Calculated properties

r2SCAN+U run on Ba2O7Pu2 (Imma) finished: absolute value of the spin moment μ_S at the Pu site (SOC included) = 2.58 μB, net spin moment with SOC = 5.70 μB per formula unit
DFT (r2SCAN) run on AlB8TaZr2 (P6/mmm) finished: shear modulus G = 174 GPa, elastic modulus (E) = 420 GPa, Poisson's ratio σ = 0.21, crystallographic density D_x = 6.92 g/cc, K = 238 GPa, Ranganathan–Ostoja-Starzewski anisotropy index = 0.68
DFT (r2SCAN) run on AgSr5Zn4 (P4/mmm) finished: elastic constant C11 = 49.9 GPa, elastic constant C12 = 17.5 GPa, elastic constant C13 = 18.7 GPa, elastic constant C33 = 48.9 GPa, elastic constant C44 = 18.5 GPa, elastic constant C66 = 20.6 GPa
DFT (r2SCAN) run on La4Ir3Ge (Pmm2) finished: elastic constant C11 = 111 GPa, elastic constant C12 = 66.1 GPa, elastic constant C13 = 78.8 GPa, elastic constant C22 = 116 GPa, elastic constant C23 = 78.7 GPa, elastic constant C33 = 103 GPa
DFT (r2SCAN) run on K4Np3O12Sc (Im-3m) finished: density of states effective mass for electrons = 4.5 m₀, effective density of states in the conduction band at room temperature = 2.4e+20 per cm³, CB1–CB2 separation within the CBM spin channel = 0.00 eV, hole effective mass = 6.7 m₀, hole density-of-states effective mass = 5.1 m₀, VB effective density of states at room temperature = 2.9e+20 per cm³
DFT (r2SCAN) run on MnRuSnTa (F-43m) finished: convex hull distance ΔE_hull = 93 meV atom⁻¹, E_coh = 5.36 eV atom⁻¹, crystallographic density D_x = 12.48 g/cc, formation energy with SOC = -0.172 eV atom⁻¹
r2SCAN+rVV10 run on Br2CdH2S (Cmc2_1) finished: energy spacing of the two uppermost valence bands = 0.05 eV
DFT (r2SCAN) run on Au2In8Rh3 (Cmmm) finished: calculated energy gap = 0.00 eV
DFT (r2SCAN) run on BIrNi2Y (P4/mmm) finished: ΔE_f = -0.52 eV atom⁻¹
DFT (r2SCAN) run on Sc6CoAl2 (P-62m) finished: imaginary part of the interband dielectric function at 3 eV = 12, imaginary part of the interband dielectric function at 5 eV = 6.1
DFT (r2SCAN) run on CuRhSn4 (I4/mcm) finished: electric field gradient V_zz at Rh = -1.63 ×10²¹ V/m², asymmetry parameter of the electric field gradient at Rh = 0.00, electric field gradient V_zz at Cu = -3.74 ×10²¹ V/m², asymmetry parameter of the electric field gradient at Cu = 0.00, Cu NQCC (absolute value) = 19.9 MHz, highest Cu NQR frequency = 9.96 MHz
r2SCAN+U run on BaLa2NiO5 (Immm) finished: max. atomic-sphere spin moment m_s = 1.62 μB
DFT (r2SCAN) run on RuOsP4 (P2/m) finished: r²SCAN bandgap excluding SOC = 0.74 eV
r2SCAN+rVV10 run on C6H16Cl6HfN2S2 (P2_1/c) finished: cell volume per atom = 13.1 Å³/atom [experimental value: volume 14.17 Å³/atom (295 K, diffraction)]
r2SCAN+rVV10 run on tin(II) metaphosphate (P2_1/c) finished: cell volume per atom = 14.4 Å³/atom
r2SCAN shifted to the HSE06 gap run on SrNp2N4 (I41/amd) finished: calculated onset–gap separation (E_onset − E_gap) = 0.03 eV, photon energy hν at the 10 per micron onset of direct absorption = 2.45 eV, α at 589 nm (direct transitions only) = 0.00 per μm, ideal solar cell efficiency for a 0.5 μm thick absorber with direct absorption only = 14.3 %